Q: What does r2SCANh give for In3B4N7 [Cm, no. 8] (pressurized to 2 GPa)?
A: The theoretical minimum direct energy gap is 3.395 eV.

Task: estimate the PBEsol result for rocksalt ZrN [Fm-3m, no. 225].
Answer: volume per atom 12 Å³ per atom
Measurements on it find a volume of 11.99 Å³/atom (diffraction).

Q: What does rSCAN give for Ga2AlAs3 [P3m1, no. 156]?
A: The directionally averaged hole effective mass (harmonic mean) is 0.164 m₀.

Q: What does GFN1-xTB (tight binding) give for ordered MoS1.75Se0.25 [Cm, no. 8] (remark: doubtful: it relaxed to a cell whose proportions differ from the given one's by over 8%)?
A: The electron effective mass m* is 0.82 m₀.

Task: estimate the PBEsol result for TaP [P-6m2, no. 187] (keeping the MoP lattice).
Answer: theoretical VBM–CBM gap 0.0 eV
In experiments on unstrained TaP (I41md), the band gap is 0 eV (metallic, no gap).

Task: estimate the MACE-MPA-0 (machine-learned potential) result for TaV2MoCN3 [P3m1, no. 156] (+1.2% (0001) biaxial strain).
Answer: volume per atom 10 Å³ per atom

Q: What does MACE-MPA-0 (machine-learned potential) give for CaLa2TiO6 [P2_1/c, no. 14] (uniaxially strained by -1.5% along [010])?
A: The ΔE vs. the undeformed cell is 1.434 meV per atom and the uniaxial stress (+ tensile, − compressive) is -2.196 GPa.

Q: What does PBE give for C2Si [Imm2, no. 44]?
A: The volume per atom is 9 Å³ per atom.

Task: estimate the vdW-DF2 result for PtSiCSn [P3m1, no. 156] (keeping the GeSiCSn lattice).
Answer: average DOS within approximately ±0.2 eV of the Fermi level 0.460 states/eV per atom

Q: What does PBEsol give for ScYN2 [P3m1, no. 156]?
A: The electron effective mass m* is 0.68 m₀.

Task: estimate the HSE03 result for NaGaS2 [P-6m2, no. 187].
Answer: theoretical VBM–CBM gap 0.0 eV

Task: estimate the SevenNet-l3i5 (machine-learned potential) result for HfNb3O8 [P-42m].
Answer: volume per atom 11 Å³ per atom